Calculations on rocksalt MgS with vdW-DF-cx yield an isotropic shear modulus of 55.1 GPa, an isotropic Young's modulus of 133 GPa, an isotropic Poisson's ratio of 0.209, an elastic constant C11 of 151 GPa, an elastic constant C12 of 39.1 GPa and an elastic constant C13 of 39.1 GPa.

Calculations on corundum-type Ti2O3 (R-3c) with HSEsol yield an isotropic shear modulus of 96.4 GPa, an isotropic Young's modulus of 251 GPa, an isotropic Poisson's ratio of 0.301, an elastic constant C11 of 350 GPa, an elastic constant C12 of 139 GPa and an elastic constant C13 of 152 GPa. In experiments on Ti2O3 (R-3c), the shear modulus is 94.5 GPa and the Poisson's ratio is 0.303 (α-Al2O3 type, 300 K, Hill average of single-crystal constants, ultrasonic pulse).

With vdW-DF-cx, we obtain for tetragonal WSi2 an isotropic shear modulus of 196 GPa, an isotropic Young's modulus of 457 GPa, an isotropic Poisson's ratio of 0.166, an elastic constant C11 of 434 GPa, an elastic constant C12 of 124 GPa and an elastic constant C13 of 97.3 GPa. In experiments on it, the shear modulus is 204 GPa, the Young's modulus is 468 GPa, the Poisson's ratio is 0.15 (single crystal, ultrasonic pulse echo at room temperature), the C11 is 442.8 GPa, the C12 is 121.7 GPa and the C13 is 81 GPa.

Calculations on C15 ZrFe2 (Fd-3m) with DFT-r2SCAN yield an isotropic shear modulus of 84.6 GPa, an isotropic Young's modulus of 210 GPa, an isotropic Poisson's ratio of 0.239, an elastic constant C11 of 230 GPa, an elastic constant C12 of 86.3 GPa and an elastic constant C13 of 86.3 GPa. Experiment gives it a shear modulus of 75.6 GPa (C15 Laves, polycrystal, corrected for porosity, ultrasonic pulse-echo), a Young's modulus of 186 GPa (polycrystal, sound velocities) and a Poisson's ratio of 0.26 (polycrystal, derived from the sound-velocity E and G of Okada et al.).

With revPBE, we obtain for hedenbergite (CaFeSi2O6) an isotropic shear modulus of 48.2 GPa, an isotropic Young's modulus of 123 GPa, an isotropic Poisson's ratio of 0.273, an elastic constant C11 of 181 GPa, an elastic constant C12 of 53.2 GPa and an elastic constant C13 of 54.0 GPa. As measured, it has a shear modulus of 61 GPa (hedenbergite).

Calculations on ScAlO3 perovskite (Pnma) with DFT-r2SCAN yield an isotropic shear modulus of 133 GPa, an isotropic Young's modulus of 335 GPa, an isotropic Poisson's ratio of 0.257, an elastic constant C11 of 463 GPa, an elastic constant C33 of 415 GPa and an elastic constant C44 of 129 GPa. In experiments on it, the shear modulus is 140 GPa (perovskite, isotropic aggregate value).

With SCAN, we obtain for Ti2AlC MAX phase (P63/mmc) an isotropic shear modulus of 124 GPa, an isotropic Young's modulus of 290 GPa, an isotropic Poisson's ratio of 0.171, an elastic constant C11 of 329 GPa, an elastic constant C12 of 65.9 GPa and an elastic constant C13 of 61.5 GPa. Experimentally, it has a shear modulus of 118 GPa (polycrystal, ultrasonic speeds of sound), a Young's modulus of 277.6 GPa (polycrystal, 298 K, resonant ultrasound spectroscopy) and a Poisson's ratio of 0.19.

With DFT-PBE, we obtain for CdCr2Se4 spinel an isotropic shear modulus of 25.3 GPa, an isotropic Young's modulus of 67.3 GPa, an isotropic Poisson's ratio of 0.331, an elastic constant C11 of 89.1 GPa, an elastic constant C12 of 54.9 GPa and an elastic constant C13 of 54.9 GPa.